{"compound": "L12 Cu3Au", "space_group": "Pm-3m", "method": "PBE+D3", "volume [Å3/atom]": 12.9, "measured": "volume = 13.08 Å³/atom (diffraction)"}
{"compound": "Zn3P2S8", "space_group": "P-4n2, tetragonal", "method": "LAK", "volume [Å3/atom]": 22.1, "measured": "volume = 21.31 Å³/atom (diffraction)"}
{"compound": "beryllium sulphate (BeSO4)", "space_group": "I-4, tetragonal", "method": "DFT-r2SCAN", "volume [Å3/atom]": 11.6, "measured": "volume = 11.59 Å³/atom (diffraction)"}
{"compound": "phenakite-type lithium tetrafluoroberyllate", "method": "PET-MAD (a learned potential that was trained on r2SCAN), at its own relaxed structure and not DFT's", "volume [Å3/atom]": 10.7, "measured": "volume = 10.82 Å³/atom (diffraction)"}
{"compound": "Cr23C6", "space_group": "Fm-3m", "method": "DFT-PBE", "volume [Å3/atom]": 10.1, "measured": "volume = 10.41 Å³/atom (diffraction)"}
{"compound": "lanthanum tritelluride (LaTe3)", "space_group": "Cmcm, orthorhombic", "method": "DFT-r2SCAN", "volume [Å3/atom]": 33.3}
{"compound": "A15 Ti3Au", "method": "revTPSS", "volume [Å3/atom]": 16.2, "measured": "volume = 16.54 Å³/atom (diffraction)"}
{"compound": "L12 ScAl3", "space_group": "Pm-3m", "method": "HSE06+D3", "volume [Å3/atom]": 16.2}
{"compound": "sodium molybdate (Na2MoO4)", "space_group": "Fd-3m, cubic", "method": "rVV10", "volume [Å3/atom]": 13.5, "measured": "volume = 13.50 Å³/atom (298 K, diffraction)"}
{"compound": "ytterbium(II) chloride (YbCl2)", "space_group": "Pbca, orthorhombic", "method": "rVV10", "volume [Å3/atom]": 24.9, "measured": "volume = 25.61 Å³/atom (diffraction)"}
{"compound": "C40 chromium disilicide", "space_group": "P6222, hexagonal", "method": "r2SCANh", "volume [Å3/atom]": 11.4, "measured": "volume = 12.02 Å³/atom (diffraction)"}
{"compound": "YCd4O(BO3)3", "space_group": "Cm, monoclinic", "method": "revTPSS", "volume [Å3/atom]": 12.0, "measured": "volume = 11.94 Å³/atom (293 K, diffraction)"}
{"compound": "trinickel boride (Ni3B)", "space_group": "Pnma, orthorhombic", "method": "PBE+D3", "volume [Å3/atom]": 9.2, "measured": "volume = 9.48 Å³/atom (293 K, diffraction)"}
{"compound": "thorium oxysulfide (ThOS)", "space_group": "P4/nmm, tetragonal", "method": "BLYP", "volume [Å3/atom]": 18.7, "measured": "volume = 17.66 Å³/atom (diffraction)"}
{"compound": "cubic cesium calcium chloride", "method": "DFT-r2SCAN", "volume [Å3/atom]": 31.8}
{"compound": "copper oxysulfate (Cu2O(SO4))", "space_group": "C2/m, monoclinic", "method": "optB86b-vdW", "volume [Å3/atom]": 12.0, "measured": "volume = 11.94 Å³/atom (diffraction)"}
{"compound": "delafossite copper indium oxide", "method": "LAK", "volume [Å3/atom]": 14.2, "measured": "volume = 13.60 Å³/atom (diffraction)"}
{"compound": "boron carbide (B4C)", "space_group": "Cm, monoclinic", "method": "optB88-vdW", "volume [Å3/atom]": 7.3}
{"compound": "Nb5Ge3", "space_group": "I4/mcm, tetragonal", "method": "DFT-PBE", "volume [Å3/atom]": 16.9}
{"compound": "rocksalt ytterbium arsenide", "method": "optB86b-vdW", "volume [Å3/atom]": 23.7, "measured": "volume = 23.12 Å³/atom (diffraction)"}
{"compound": "BaB6", "space_group": "Pm-3m", "method": "rVV10", "volume [Å3/atom]": 11.2, "measured": "volume = 11.11 Å³/atom (diffraction)"}
{"compound": "1T-vanadium diselenide", "method": "BLYP", "remark": "it relaxed far from the starting structure", "volume [Å3/atom]": 43.6}
{"compound": "half-Heusler LuPtBi", "method": "MS2", "volume [Å3/atom]": 23.7}
{"compound": "CeB6", "space_group": "Pm-3m", "method": "DFT-HSE06", "volume [Å3/atom]": 10.0, "measured": "volume = 10.12 Å³/atom (165 K, diffraction)"}